At the RPBE level, BaSrTi2O6 (space group P4/mmm, tetragonal) (uniaxial strain ∥ [100]: +1.2%) shows a V/N of 13.0 A^3/atom.

At the PBEsol level, Ti (space group Fm-3m, cubic) shows a V/N of 16.6 A^3/atom. Measurements on Ti (P63/mmc) find a volume of 17.66 Å³/atom (diffraction).

According to GFN1-xTB (tight binding), CuAu-ordered GaP0.5As0.5 ((001) biaxial strain, ε = -3%) has a V/N of 22.4 A^3/atom.

According to PBEsol, HfZrGe2O8 (space group P422, tetragonal) has a V/N of 10.2 A^3/atom.

According to PET-OMat-S (machine-learned potential), Au2PdIn (space group Pmmm, orthorhombic) has a V/N of 18.0 A^3/atom.

According to AM05, VPO3 (space group R3m, rhombohedral) (remark: not the ground state) has a V/N of 12.4 A^3/atom.

At the AM05 level, Ti2HgN2 (space group P4mm, tetragonal) (15 GPa) shows a V/N of 14.0 A^3/atom.

According to Stillinger-Weber (force field), wurtzite HgSe has a V/N of 28.1 A^3/atom. Experiment gives HgSe (F-43m) a volume of 28.15 Å³/atom (diffraction).

At the SevenNet-l3i5 (machine-learned potential) level, RuNiAl3 (space group I4mm) (+1% biaxial strain in the (110) plane) shows a V/N of 13.5 A^3/atom.

At the PBE+D3(BJ) level, CuCl (space group Pm-3m, cubic) shows a V/N of 15.6 A^3/atom. When CuCl (P63mc) is measured, the volume is 21.25 Å³/atom (diffraction).

According to PBEsol, cubic Laves phase DyAl2 has a V/N of 19.7 A^3/atom.

At the PBEsol level, ordered Sc0.75Al0.25N (space group P-43m, cubic) shows a V/N of 13.3 A^3/atom.

According to PET-OMat-S (machine-learned potential), InGaAlSb3 (space group Imm2) (-2% biaxial strain in the (100) plane) has a V/N of 31.3 A^3/atom.

At the PBE level, NbV2In (space group Ama2) shows a V/N of 16.7 A^3/atom.

According to PBEsol, SrHfO3 (space group R3m, rhombohedral) (5 GPa) has a V/N of 13.5 A^3/atom.

At the LDA level, TaWMo (space group Fmm2, orthorhombic) ((001) biaxial strain, ε = +3%) shows a V/N of 16.3 A^3/atom.